DFT results

NbAu2 in Cmmm / PET-OMat-S (machine-learned potential) / V/N 17.5 Å³/atom [experimental value: NbAu2 (P6/mmm): volume = 16.69 Å³/atom (diffraction)]
Ga6As5Sb in Pmm2, neutral antimony on the arsenic site (Sb_As) (site 2 of 3), 24-atom cell / HSE06 / computed max. energy gap near E_F 0.987 eV / computed ε(lowest unoccupied) − ε(highest occupied) 0.987 eV
HfTiSi in P4/nmm, (100) slab, 11.2 Å film / AM05 / DOS within ~0.2 eV of E_F 1.038 states/eV per atom
Sc2Al3N5 in Imm2, neutral nitrogen monovacancy (V_N) (next to 3 Al and 1 Sc), 50-atom cell / r2SCAN / average outward movement of the atoms coordinating the defect site 0.040 Å / largest host-atom relaxation distance 0.120 Å
Fr5Br2I3 in C2/m, (110) slab, 20.3 Å film / r2SCAN / IP 5.30 eV
Sr2Pt2GaAl in Ibam, (110) slab, 11.4 Å film / HSE06 (remark: doubtful: it includes the strain energy of another functional's geometry) / γ_surf 0.85 J m-2
Bi5Se8 in F-43m, (001) slab, 11.9 Å film / r²SCAN+D4+SOC / work function 5.35 eV
Ag2CuSnTe4 in I-42m, (100) slab, 6.1 Å film / PBEsol / DOS within ~0.2 eV of E_F 0.585 states/eV per atom
Pb4CdSeSTe3 in Cm / PBEsol (remark: doubtful: the gap is so narrow that the bands may be inverted) / reciprocal of the direction-averaged inverse hole effective mass 0.171 m_0
beta-BiNbO4, cerium substituting for niobium (Ce_Nb) (site 2 of 2), 1 in 4 / SevenNet-0 (machine-learned potential) / substitution energy -0.54 eV
SrZnC2O6 in R-3 / PBEsol / computed max. energy gap near E_F 3.984 eV / computed ε(lowest unoccupied) − ε(highest occupied) 3.984 eV
rock salt UAs, (001) slab, 14.2 Å film / rVV10 / computed band gap 0.00 eV [experimental value: bulk UAs (Fm-3m): band gap = 0 eV (a metal, no gap)]